Simulation summary

With PET-OMat-S (machine-learned potential), we obtain for Cs2PdC2 (space group P-3m1) a κl,avg (300 K) of 4.019 W m-1 K-1, a lattice thermal conductivity κ⊥ (normal to c) at room temperature of 0.685 W m-1 K-1, a κL along the c axis at room temperature of 10.69 W m-1 K-1 and an orientation-averaged phonon thermal conductivity at room temperature for isotopically pure material of 4.140 W m-1 K-1.

Calculations on α-quartz silica (space group P3_121) ((0001) plane strained biaxially by +1.2%) with PET-OMAD-S (machine-learned potential) yield a κl,avg (300 K) of 4.817 W m-1 K-1, a lattice thermal conductivity κ⊥ (normal to c) at room temperature of 3.899 W m-1 K-1, a κL along the c axis at room temperature of 6.652 W m-1 K-1 and an orientation-averaged phonon thermal conductivity at room temperature for isotopically pure material of 4.825 W m-1 K-1. Experimentally, unstrained SiO2 (P3221) has a thermal conductivity of 7.2 W/(m K) (in the basal plane, 295 K, lock-in micro-thermography). Experimentally, unstrained SiO2 (quartz, P3121) has a thermal conductivity of 7.5 W/(m K) (298 K) and a thermal conductivity of 12 W/(m K) (along c, 323 K).

With PET-OMAD-S (machine-learned potential), we obtain for hexagonal diamond silicon (+0.8% axial strain in the [11-20] direction) a κl,avg (300 K) of 91.04 W m-1 K-1, a lattice thermal conductivity κ⊥ (normal to c) at room temperature of 93.94 W m-1 K-1, a κL along the c axis at room temperature of 85.24 W m-1 K-1 and an orientation-averaged phonon thermal conductivity at room temperature for isotopically pure material of 95.24 W m-1 K-1. When unstrained Si (Fd-3m) is measured, the thermal conductivity is 156 W/(m K) (300 K, bulk). When unstrained Si (diamond, Fd-3m) is measured, the thermal conductivity is 148 W/(m K) and the thermal conductivity is 1.5 W/(cm K).

With PET-MAD-S 1.6 (machine-learned potential), we obtain for ordered In0.5Ga0.5N (space group P-4m2) a κl,avg (300 K) of 95.70 W m-1 K-1, a lattice thermal conductivity κ⊥ (normal to c) at room temperature of 104.9 W m-1 K-1, a κL along the c axis at room temperature of 77.29 W m-1 K-1 and an orientation-averaged phonon thermal conductivity at room temperature for isotopically pure material of 102.6 W m-1 K-1.